formula & space group & system & method & remark & result & measured \\
\hline
TaZn$_3$ & P4/mmm & Cu incorporated on the Zn sublattice (Cu$_{Zn}$) (next to 4 Ta and 8 Zn), substituted fraction x = 1/24 & r²SCAN+SOC & doubtful: it includes the strain energy of another functional's geometry & energy of substitution -0.2 eV & - \\
PtSSe & P-3m1 & sheet, 4 layers & LDA & - & ionization potential 5.7 eV & - \\
wolframite-type scandium orthoniobate & - & Er incorporated on the Sc sublattice (Er$_{Sc}$), substituted fraction x = 1/4 & PBEsol & - & computed widest gap in the density of states around E$_F$ 1.762 eV; computed gap between the highest occupied and lowest unoccupied levels 0.707 eV & ScNbO4 (P2/c): optical gap 4.8 eV (from a fit with excitons, not a Tauc plot, at room temperature, by diffuse reflectance, on a powder) \\
CsSnF$_2$Br & Cm & (010) slab, 7.1 Å thick film & r2SCAN & - & electron affinity (EA) 2.3 eV & - \\
Sc$_2$RuCo & P4/mmm & - & PET-OMat-S (machine-learned potential) & without LO-TO splitting & ω$_{max}$(Γ) 299 cm^-1 & - \\
Sb$_2$STe$_2$ & - & neutral S-site vacancy (V$_{S}$) (3-fold site) in a sheet, 40-atom supercell & HSE06 & doubtful: the cells may differ in a second way, such as a distortion that only some of them made, so their differences needn't come from the stated change & computed widest gap in the density of states around E$_F$ 1.407 eV; computed gap between the highest occupied and lowest unoccupied levels 1.407 eV & - \\
rock-salt InP & Fm-3m & - & BEEF-vdW & - & mean atomic volume 22 Å³/atom & InP (F-43m): volume 25.27 Å³/atom (diffraction) \\
CoAsO$_4$ & Pnc2 & Ni incorporated on the Co sublattice (Ni$_{Co}$), substituted fraction x = 1/4 & DD-RSH-CAM & doubtful & computed widest gap in the density of states around E$_F$ 2.029 eV & - \\
Sn$_2$BN & P2$_1$/m & - & r2SCAN & - & electronic DOS in a window of about ±0.4 eV centered on the Fermi energy 0.290 states/eV per atom & - \\
HfRh$_2$Co & P4/mmm & neutral Rh on the Hf site (Rh$_{Hf}$), 32 atoms per supercell, pure elements as reference & r²SCAN+rVV10 & doubtful: it includes the strain energy of another functional's geometry & E$_f$ 3.4 eV & - \\
Al$_2$NP & Pmn2$_1$ & neutral O interstitial (O$_{i}$), 32 atoms per supercell, pure elements as reference & HSE06 & doubtful: it includes the strain energy of another functional's geometry & E$_f$ -2.5 eV & - \\
C54-titanium disilicide & - & Mo incorporated on the Si sublattice (Mo$_{Si}$), substituted fraction x = 1/24 & HSE06 & - & electronic DOS in a window of about ±0.4 eV centered on the Fermi energy 0.324 states/eV per atom & - \\
Ta2NbSi2 & P4/mbm & (100) surface, 6.7 Å film & PBEsol+DMFT & - & largest screened d-shell local moment in the paramagnetic phase 0.125 μB; largest unscreened (instantaneous) d-shell local moment 1.736 μB; quasiparticle mass enhancement 1.035 & - \\
phosphorus(V) sulfide & C2/c & Si incorporated on the P sublattice (Si$_{P}$), substituted fraction x = 1/8 & r²SCAN+D3(BJ) & - & net spin magnetisation per cell 1 μB; maximum atom-resolved spin moment 0.340 μB & - \\
Ni$_3$Cu$_3$S$_8$ & R$\bar{3}$m & Au incorporated on the Cu sublattice (Au$_{Cu}$) (6-fold site), substituted fraction x = 1/6 & rev-vdW-DF2 & - & electronic DOS in a window of about ±0.4 eV centered on the Fermi energy 0.646 states/eV per atom & - \\
NbPtSi & Pnma & (110) slab, 4.9 Å thick film & EV93 & - & work function 4.2 eV & - \\